When La₂Y₃LiS₈ (lanthanum yttrium lithium sulfide) (No. 1) is calculated with DFT-PBEsol, the compression modulus is 75 GPa.

We ran DFT-r2SCAN on InSb2 (P-3m1) and found that its density of states N(E) averaged over approximately E_F ± 0.2 eV is 0.534 states/eV per atom, its mean Fermi velocity ⟨v_F⟩ is 10.04 10⁵ m/s, its ħω_p (directional average) is 8.213 eV, its intraband plasma frequency ω_p (E ∥ ab) is 8.033 eV, its c-axis Drude plasma frequency is 8.562 eV and its ρ × λ (directional average) is 9.120 10⁻¹⁶ Ω m².

When MgBi2O4 (C2/m) is calculated with DFT-HSE06, the theoretical E_g (direct) is 3.735 eV.

When L12 Ni₃In (under uniaxial strain of +2% in the [110] direction) is calculated with DFT (LDA), the volume is 12 A^3/atom.

We ran HSE06+BSE on Na₃ClBr₂ (No. 164) (at p = 0.5 GPa) and found that its real part of the complex refractive index at 589 nm with excitonic effects is 1.869.

We ran DFT-r2SCAN on YSc₂GaN₄ (yttrium scandium gallium nitride) (No. 65) (-0.8% equibiaxial strain in (001)) and found that its a-axis lattice constant is 6.287 Å, its cell length b is 9.204 Å, its c is 3.220 Å, its crystallographic density D_x is 5.428 g cm⁻³, its mean nearest-neighbour distance is 2.229 Å and its d_min(Ga–first shell) is 2.168 Å.

We ran TM on MgCu3B (Amm2) and found that its volume is 12 A^3/atom.

We ran DFT-PBEsol on SrZrF₆ (strontium zirconium fluoride) (No. 67) (at the lattice parameters of BaZrF₆) and found that its ε(0) is 17.

When VMo₂ intermetallic (No. 139) is calculated with DFT-PBEsol, the basal-plane ρλ is 7.202 10⁻¹⁶ Ω m² and the out-of-plane (c-axis) ρλ product is 7.354 10⁻¹⁶ Ω m².

When TiV₂MoO₆ (titanium vanadium molybdenum oxide) (No. 146) is calculated with MS-B86bl (remark: doubtful), the maximum spin magnetic moment on a single atom is 1.955 μB.

We ran DFT-PBEsol on Y₃TiRu₄ intermetallic (No. 123) and found that its C44 is 40.69 GPa, its ν (Hill average) is 0.333, its isotropic aggregate V_P is 5.038 km/s, its speed of sound (shear waves, polycrystal) is 2.519 km/s and its Debye temperature derived from elastic moduli is 323.4 K.

When NaSr₂AcTe₂Se₂ (No. 10) (under uniaxial strain of +2% in the [010] direction) is calculated with DFT-PBEsol (remark: doubtful), the ε(0) is 15.

We ran PBEsol+DMFT on Fe₃Al₂Ge (iron aluminum germanide) (No. 164) and found that its highest long-lived on-site d-electron moment in the paramagnetic (PM) phase is 0.375 μB, its largest instantaneous d-shell moment m_inst is 1.674 μB and its quasiparticle mass renormalization is 1.489.

When LiHg₂GaTe₄ (lithium mercury gallium telluride) (No. 121) is calculated with DFT-HSE06, the heat of formation is -0.5 eV/atom.

When AgMg₅ intermetallic (No. 189) is calculated with DFT-r2SCAN, the volume is 21 A^3/atom.

We ran DFT-r2SCAN on Mg3Zn2O5 (I4/mmm) (at 6 GPa) and found that its lattice thermal conductivity at 300 K, averaged over x, y and z is 19.20 W m-1 K-1, its basal-plane (⊥ c) lattice thermal conductivity at T = 300 K is 21.91 W m-1 K-1 and its isotropic average of the lattice thermal conductivity tensor at 300 K in the absence of isotopic disorder is 19.81 W m-1 K-1.

Measurements on unstrained ZnSnP2 (I-42d) find a band gap of 1.45 eV (298 K). We ran B3LYP on chalcopyrite ZnSnP₂ (No. 122) (+2% equibiaxial strain in (001)) and found that its theoretical E_g (direct) is 1.770 eV.

When SrNiSnGe2 (I4mm) is calculated with r2SCAN+rVV10, the volume is 21 A^3/atom.

When MnFeB₂ (manganese iron boride) (No. 38) is calculated with MACE-MPA-0 (machine-learned potential), the compression modulus is 210 GPa.

Experiment gives ScAl3 (L1_2, Pm-3m) a shear modulus of 68 GPa (298 K) and a Young's modulus of 166 GPa (298 K). We ran PET-OMAD-S (machine-learned potential) on ScAl₃ intermetallic (No. 166) and found that its G_H is 62.31 GPa, its modulus of elasticity (Hill average) is 149.4 GPa, its C11 is 167.6 GPa, its C12 is 41.57 GPa, its C13 is 39.05 GPa and its C33 is 169.2 GPa.

When VSnS₂Se₂ (No. 164) is calculated with BEEF-vdW, the net magnetic moment μ is 0.2 Bohr magnetons per atom.

We ran PBE0 on ScAgSSe (Cm) (-3% biaxial strain in the (010) plane) and found that its theoretical electronic band gap is 2.3 eV.

Measurements on YS (Fm-3m) find a Poisson's ratio of 0.284 (single crystal, isotropic average of ultrasonic single-crystal elastic constants), a longitudinal speed of sound of 5.794 km/s (single crystal, isotropic average of ultrasonic single-crystal elastic constants), a transverse speed of sound of 3.18 km/s (from the elastic constants, on a single crystal) and a Debye temperature of 387 K (NaCl structure, from elastic constants). When rocksalt YS is calculated with DFT (LDA), the highest Γ-point phonon frequency of the simulation cell is 310.5 1/cm, the ν (Hill average) is 0.306, the isotropic aggregate V_P is 5.923 km/s, the speed of sound (shear waves, polycrystal) is 3.128 km/s and the Debye temperature derived from elastic moduli is 384.2 K.

We ran vdW-DF on Mg₂LaNbO₆ (magnesium lanthanum niobium oxide) (No. 87) (remark: doubtful: it includes the strain energy of another functional's geometry) and found that its heat of formation is -2.6 eV/atom.